| crystal | space group | case | experiment | method | result |
|---|---|---|---|---|---|
| Hf2SnPtS8 | #10 | -1.6% axial strain in the [100] direction | - | HSE06@PBE | theoretical band-gap energy 1.49 eV |
| CuMnO2 | #2 | - | ordered moment = 3.03 μB (triclinic low-temperature crednerite (C-1 setting), for Mn, 4 K, neutron powder diffraction) | mBJ | max. atomic spin moment m_s 3.558 μB |
| TaTi3Si8 | #25 | - | - | PET-OMAD-S (machine-learned potential) | mean atomic volume 14.1 Å³/atom |
| Cr2Fe2C | P4/mmm | - | - | MACE-MPA-0 (machine-learned potential) | lowest ω_opt(Γ) (< 0 if imaginary) -26.09 1/cm |